černýite (Cu2CdSnS4) / r2SCAN / average volume per atom: 21 A^3/atom
Ru7Ir [P-6m2, #187] / r2SCAN / density of states N(E) averaged over approximately E_F ± 0.2 eV: 0.741 states/eV per atom
ZrTiCo2Cu2In2 [P-4m2, #115] / PBEsol / average volume per atom: 15 A^3/atom
Hf3N4 [C2/m, #12] / HSE06 / calculated direct band gap: 1.939 eV [observed: Hf3N4 (I-43d): band gap 2.05 eV (soft X-ray absorption and emission spectroscopy)]
HfZrNiS4 [Cm, #8], +2% biaxial (001) strain at constant perpendicular cell length / WC (remark: doubtful: the gap is so narrow that the bands may be crossed or inverted) / calculated direct band gap: 0.144 eV
2H-WSe2 / LDA / calculated band-gap energy: 0.8 eV [observed: band gap 1.3 eV (2H, time-resolved ARPES)]
SrIr2In2 [I4/mmm] / PET-OMat-S (machine-learned potential) / G_VRH: 24.44 GPa / Young's modulus (Voigt–Reuss–Hill average): 67.57 GPa / c11: 135.1 GPa / c12: 53.22 GPa / c13: 88.18 GPa / c33: 152.5 GPa
NbWSi [Fmmm] / LDA (remark: doubtful: it includes the strain energy of another functional's geometry) / formation energy per atom: -0.4 eV per atom
beta-BaZrP2O8 / LDA / average volume per atom: 14 A^3/atom
SnAs4Se7 [P-3m1, #164] / LDA / calculated band-gap energy: 0.2 eV
Co4Ti3Fe [Im-3m, #229] / vdW-DF-cx / average volume per atom: 12 A^3/atom
SrCu2SiS4 [I-42m, #121] / HISS / calculated direct band gap: 2.976 eV [observed: SrCu2SiS4 (P31): smallest direct gap 3.4 eV (powder, diffuse reflectance)]
Pb2Cd2Se3Te [Pm, #6] / evGW0@r²SCAN / calculated band-gap energy: 1.3 eV
Cs2AgCl7 [I4/mmm, #139] / MACE-MPA-0 (machine-learned potential) / frequency of the lowest Γ-point optical mode (negative values denote imaginary frequencies): 31.24 cm⁻¹
RbScO2 [P63/mmc, #194], under an applied pressure of 3 GPa / PBEsol (remark: without LO-TO splitting) / top zone-centre optical mode: 598 cm⁻¹
B7P2Bi3Sb2 [R3m, #160] / HSE06 / calculated direct band gap: 0.810 eV